Simulation summary

## K4AuBr2Cl [P2/m]
r2SCAN results
density: 3.242 g/cm³
mean distance to the nearest neighbour: 3.248 Å
lattice constant a: 8.014 Å
lattice constant b: 4.616 Å
lattice constant c: 8.050 Å
β of the conventional cell: 109.3 °

## alpha-Sn, ε_biax = +1% in the (110) plane
r2SCAN results
density: 5.493 g/cm³
mean distance to the nearest neighbour: 2.851 Å
shortest distance from Sn to its first shell of neighbours: 2.851 Å
longest distance from Sn to its first shell of neighbours: 2.862 Å
strain normal to the (110) plane: -0.605 %
experiment: unstrained Sn (α (gray), Fd-3m): density = 5.77 g/cm³ (293 K)

## SrRu2P2 [I4/mmm]
r2SCAN results
density: 6.341 g/cm³
mean distance to the nearest neighbour: 2.512 Å
lattice constant a: 4.030 Å
lattice constant c: 11.34 Å
mean distance from the Ru site to its 4 nearest neighbours: 2.310 Å
experiment: a = 4.033, c = 11.135 Å (diffraction)

## CsCl-type PdIn, uniaxial strain ε = -1.6% along [110]
r2SCAN results
density: 10.58 g/cm³
mean distance to the nearest neighbour: 2.808 Å
shortest distance from In to its first shell of neighbours: 2.808 Å
longest distance from In to its first shell of neighbours: 2.843 Å
mean transverse strain: 0.619 %

## TiCu2Pd [P4/mmm]
r2SCAN results
density: 8.517 g/cm³
mean distance to the nearest neighbour: 2.648 Å
mean distance from Pd to its 12 nearest neighbours: 2.688 Å
mean distance from Cu to its 12 nearest neighbours: 2.688 Å

## Pt4Se3S5 [P3m1]
r²SCAN+D3(BJ) results
density: 8.372 g/cm³
mean distance to the nearest neighbour: 2.418 Å
lattice constant a: 7.231 Å
lattice constant c: 5.158 Å
mean distance from the Pt site to its 6 nearest neighbours: 2.435 Å

## SiAsN [P213]
r2SCAN results
density: 5.346 g/cm³
mean distance to the nearest neighbour: 1.963 Å
lattice constant a: 5.258 Å
mean distance from N to its nearest neighbour: 1.912 Å
mean distance from As to its nearest neighbour: 1.912 Å

## Mg2Zn3CdSe6 [P1]
PBEsol results
density: 4.691 g/cm³
mean distance to the nearest neighbour: 2.476 Å
lattice constant a: 6.705 Å
lattice constant b: 7.116 Å
lattice constant c: 7.117 Å
mean distance from Zn to its 4 nearest neighbours: 2.448 Å

## Zr2VCrGe2 [Immm]
r2SCAN results
remark: doubtful: the cells may be in different spin or electronic states, so their differences needn't come from the stated change
density: 6.930 g/cm³
mean distance to the nearest neighbour: 2.675 Å
mean distance from V to its 8 nearest neighbours: 2.667 Å
mean distance from Cr to its 8 nearest neighbours: 2.646 Å

## Mg3Sc2 [R-3m]
r2SCAN results
density: 2.277 g/cm³
mean distance to the nearest neighbour: 3.210 Å
lattice constant a: 3.220 Å
lattice constant c: 39.67 Å
mean distance from the Sc site to its 12 nearest neighbours: 3.228 Å

## WCu5 [Cmmm]
r2SCAN results
density: 11.28 g/cm³
mean distance to the nearest neighbour: 2.509 Å
lattice constant a: 3.838 Å
lattice constant b: 10.68 Å
lattice constant c: 3.601 Å
mean distance from the Cu site to its 12 nearest neighbours: 2.591 Å

## Hg4STe3 [C2/m]
PBEsol results
density: 9.940 g/cm³
mean distance to the nearest neighbour: 2.850 Å
lattice constant a: 13.84 Å
lattice constant b: 4.140 Å
lattice constant c: 7.209 Å
β of the conventional cell: 99.96 °

## Cu3In4 [Cmmm]
r2SCAN results
density: 8.287 g/cm³
mean distance to the nearest neighbour: 2.761 Å
lattice constant a: 6.461 Å
lattice constant b: 9.026 Å
lattice constant c: 4.466 Å
mean distance from the Cu site to its 12 nearest neighbours: 2.907 Å

## CsHHfF6 [P1]
PBEsol results
density: 4.112 g/cm³
mean distance to the nearest neighbour: 1.788 Å
lattice constant c: 6.455 Å
mean distance from the Cs site to its 7 nearest neighbours: 3.074 Å

## ScCu4Ga [F-43m]
r2SCAN results
density: 7.522 g/cm³
mean distance to the nearest neighbour: 2.570 Å
lattice constant a: 6.880 Å
mean distance from the Ga site to its 16 nearest neighbours: 2.884 Å

## SrAs2 [P21/m]
r2SCAN results
density: 5.048 g/cm³
mean distance to the nearest neighbour: 2.744 Å
lattice constant a: 4.652 Å
lattice constant b: 3.858 Å
lattice constant c: 8.805 Å
β of the conventional cell: 98.68 °

## Y4Sc [I4/m]
r2SCAN results
density: 4.232 g/cm³
mean distance to the nearest neighbour: 3.501 Å
lattice constant a: 7.907 Å
lattice constant c: 5.028 Å
mean distance from the Y site to its 12 nearest neighbours: 3.545 Å

## Li2TeBr4I2 [I4/m]
HSE06 results
density: 3.551 g/cm³
mean distance to the nearest neighbour: 2.781 Å
lattice constant a: 8.591 Å
lattice constant c: 9.059 Å
mean distance from the Li site to its 8 nearest neighbours: 3.561 Å

## In5GaP6 [C222]
r2SCAN results
density: 4.636 g/cm³
mean distance to the nearest neighbour: 2.483 Å
lattice constant a: 5.830 Å
lattice constant b: 17.48 Å
lattice constant c: 5.831 Å
mean distance from the P site to its 4 nearest neighbours: 2.526 Å

## Cs5RbCl2Br4 [C2/m]
HSE06 results
density: 3.390 g/cm³
mean distance to the nearest neighbour: 3.525 Å
lattice constant a: 8.828 Å
lattice constant b: 15.25 Å
lattice constant c: 8.825 Å
β of the conventional cell: 109.9 °

## HfAu2Zn [P4/mmm]
PBEsol results
density: 15.59 g/cm³
mean distance to the nearest neighbour: 2.768 Å
lattice constant a: 3.116 Å
lattice constant c: 6.994 Å
mean distance from the Hf site to its 14 nearest neighbours: 3.053 Å

## Hg3Sb2AsP3 [P31m]
r²SCAN+D3(BJ) results
density: 6.729 g/cm³
mean distance to the nearest neighbour: 2.783 Å
lattice constant a: 6.218 Å
lattice constant c: 7.468 Å
mean distance from As to its 3 nearest neighbours: 2.358 Å
mean distance from Sb to its 3 nearest neighbours: 2.564 Å

## VPbO2 [R-3m]
r2SCAN results
density: 8.308 g/cm³
mean distance to the nearest neighbour: 2.153 Å
lattice constant a: 3.116 Å
lattice constant c: 20.69 Å
mean distance from the Pb site to its 2 nearest neighbours: 2.470 Å

## TiReS3Se [P3m1]
r²SCAN+D3(BJ) results
density: 6.010 g/cm³
mean distance to the nearest neighbour: 2.427 Å
lattice constant a: 3.311 Å
lattice constant c: 11.91 Å
mean distance from the Ti site to its 6 nearest neighbours: 2.427 Å

## BaSr3Hg4In4 [Pm]
r2SCAN results
density: 7.747 g/cm³
mean distance to the nearest neighbour: 3.096 Å
lattice constant a: 8.135 Å
lattice constant b: 5.021 Å
lattice constant c: 8.724 Å
β of the conventional cell: 91.68 °

## Zn5InTe [P4/mmm]
r2SCAN results
density: 6.939 g/cm³
mean distance to the nearest neighbour: 2.870 Å
lattice constant a: 4.072 Å
lattice constant c: 8.218 Å
mean distance from the Zn site to its first shell of neighbours: 2.877 Å

## CaMg2Se3 [Immm]
r2SCAN results
density: 4.023 g/cm³
mean distance to the nearest neighbour: 2.742 Å
lattice constant a: 3.959 Å
lattice constant b: 5.700 Å
lattice constant c: 11.91 Å
mean distance from the Se site to its 6 nearest neighbours: 2.821 Å

## CsNbO3 [R3m]
PBEsol results
density: 6.143 g/cm³
mean distance to the nearest neighbour: 2.069 Å
lattice constant a: 5.926 Å
lattice constant c: 7.301 Å
mean distance from the Cs site to its 12 nearest neighbours: 2.974 Å

## LaPdSn [P-6m2]
r2SCAN results
density: 7.965 g/cm³
mean distance to the nearest neighbour: 2.941 Å
lattice constant a: 4.730 Å
lattice constant c: 3.917 Å
mean distance from the Sn site to its 3 nearest neighbours: 2.731 Å

## Cr5Pt [Cmmm]
r2SCAN results
remark: doubtful
density: 9.082 g/cm³
mean distance to the nearest neighbour: 2.599 Å
lattice constant a: 4.222 Å
lattice constant b: 12.64 Å
lattice constant c: 3.117 Å
mean distance from the Cr site to its first shell of neighbours: 2.770 Å

## LiMgAs [F-43m]
PBEsol results
density: 3.027 g/cm³
mean distance to the nearest neighbour: 2.664 Å
lattice constant a: 6.153 Å
mean distance from the As site to its 8 nearest neighbours: 2.664 Å
experiment: a = 6.22 Å (MgAgAs type)

## AgCu2In [Ama2]
r2SCAN results
density: 9.411 g/cm³
mean distance to the nearest neighbour: 2.651 Å
lattice constant a: 4.478 Å
lattice constant b: 9.865 Å
lattice constant c: 5.588 Å
mean distance from the In site to its 12 nearest neighbours: 2.818 Å